Formula & Space group & Case & experiment & Method & Volume per atom [Å³/atom] \\
\hline
HfWVC$_3$ & P3m1, #156 & - & - & DFT (r2SCAN) & 11 \\
NaTl-type LiAl & - & - & - & DFT-PBEsol & 16 \\
galena (PbS) & Fm$\bar{3}$m, #225 & -1.5% biaxial strain in the (001) plane & unstrained PbS (Fm-3m): volume 25.98 Å³/atom (200 K, diffraction) & LAK & 28 \\
NiTi$_2$ & P$\bar{3}$m1, #164 & - & NiTi2 (Fd-3m): volume 15.11 Å³/atom (diffraction) & DFT-PBE & 15 \\
VTiSi$_4$ & F222, #22 & - & - & PET-OMat-S (machine-learned potential) & 13 \\
LaBi$_2$O$_4$Cl & P4/mmm, #123 & - & - & revTPSS & 18 \\
rosiaite-type PbSb$_2$O$_6$ & - & at 3 GPa & PbSb2O6 (P-31m) at ambient pressure: volume 14.49 Å³/atom (diffraction) & PET-OMat-S (machine-learned potential) & 15 \\
fluorite-type PtGa$_2$ & - & -1% biaxial strain in the (110) plane & unstrained PtGa2 (Fm-3m): volume 17.21 Å³/atom (diffraction) & DFT-PBEsol & 17 \\